DFT results

crystal; symmetry; case; functional; remark; result; experiment
Bi3GaS3Te2Se; Pm; -; LAK; doubtful; mh* (harmonic average over directions) 0.742 mₑ; -
Hf4ZrS8Te2; P3m1; neutral S vacancy (V_S) (site 4 of 8), 45-atom cell; r2SCAN+D3(BJ); -; DOS near EF (about ±0.4 eV) 0.310 states/eV per atom; -
Ga5As4Sb; I-4; -; DFT-PBEsol; -; θD from elastic constants 314.1 K; -
Sc2Ni12P7; P-6; neutral P-on-Sc antisite (P_Sc) (15-fold site), 42-atom cell, from the pure elements; r2SCAN+rVV10; -; energy of formation 5.01 eV; -
CaCu4Zn2; -; (101) film, about 8 Å thick (on the ordered crystal's own axes), with Mn for the outermost Cu; DFT (r2SCAN); -; "DOS near EF (about ±0.2 eV) 0.556 states/eV per atom; spin polarization near the Fermi level -8.37 %; largest local magnetic moment (spin contribution) 4.230 μB"; -
Y2CuSe; R-3m; -; HSE12; -; DOS near EF (about ±0.4 eV) 0.539 states/eV per atom; -
Mg2AgGaSeS3; Cm; -; DFT (r2SCAN); -; V/N 22.9 A^3/atom; -
CdZnO2; I-42d; neutral O self-interstitial (O_i), 32-atom cell, from the pure elements; DFT (r2SCAN); -; energy of formation 1.58 eV; -
Sc4ZrN4; I4/m; substitutional Bi impurity at the Sc site (Bi_Sc), 1 in 16; DFT (r2SCAN); -; "unit-cell parameter a 7.259 Å; unit cell dimension c 4.533 Å; mean dopant-site bond length (CN = 5) 2.506 Å; relative variation of the volume per atom 2.590 %"; -
TaRuCu2; I4/mmm; (100) surface, 9.1 Å film; r2SCAN+SOC; -; E_vac − EF 4.52 eV; -
Ra2ZrSnO6; Fm-3m; substitutional K impurity at the Ra site (K_Ra), 1 in 8; DFT (LDA); doubtful; total magnetization of the cell 0.997 μB; -
CdTe; -; -; DFT-PBEsol; -; V/N 33.8 A^3/atom; volume 34.01 Å³/atom (diffraction)
FeCoSi; -; film, in (010) orientation,, about 7 Å thick, with Hf for the outermost Co; BEEF-vdW; -; net magnetization 0.54 μ_B/atom; -
Ti3Au5; P4/mmm; -; hybrid DFT (HSE06); -; net magnetization 0.34 μ_B/atom; -
Ti6Rh7Al16; Fm-3m; -; rev-vdW-DF2; -; DOS near EF (about ±0.4 eV) 0.546 states/eV per atom; -
Ti3RhCo2Ir6; P2/m; -; DFT-PBEsol; -; "GH 161.2 GPa; Young's modulus (Voigt–Reuss–Hill average) 409.8 GPa; maximum phonon frequency at Γ (simulation cell) 288.6 1/cm; alloy formation enthalpy from the P2/m parent compounds Ti3RhCo8 and Ti3RhIr8 -8.370 meV atom⁻¹; νH 0.271; longitudinal sound velocity vl (polycrystalline) 5.725 km/s"; -
AuAsTe(001) surface; C2/m; 6.6 Å film; DFT (LDA); -; calculated bandgap 0.41 eV; -
Sr4Ca2SnGeTe8; C2/m; -; vdW-DF; doubtful; mh* (harmonic average over directions) 1.417 mₑ; -
Ta3C2N; Ama2; -; rSCAN; -; DOS near EF (about ±0.4 eV) 0.405 states/eV per atom; -
Sc5PdGa4; P4/mmm; -; DFT-PBEsol; -; "DOS near EF (about ±0.2 eV) 0.434 states/eV per atom; GH 39.49 GPa; Young's modulus (Voigt–Reuss–Hill average) 103.5 GPa; single-crystal elastic constant C11 114.2 GPa; single-crystal elastic constant C12 82.40 GPa; single-crystal elastic constant C13 78.21 GPa"; -
AgGaSTe(010) surface; Cc; 12.7 Å film; DFT-PBEsol; -; valence band maximum below the vacuum level 5.42 eV; -
Mo3CoNi2Si3; Imm2; -; HSE12; -; calculated bandgap 0.00 eV; -
CsLiSnCl6; P312; -; MACE-MPA-0+D3(BJ) (machine-learned potential); -; formation energy per atom -1.64 eV/atom; -
cubic antiperovskite PdCu3N; -; substitutional S impurity at the N site (S_N), 1 in 8; r2SCAN+rVV10; -; ΔE_sub 1.28 eV; -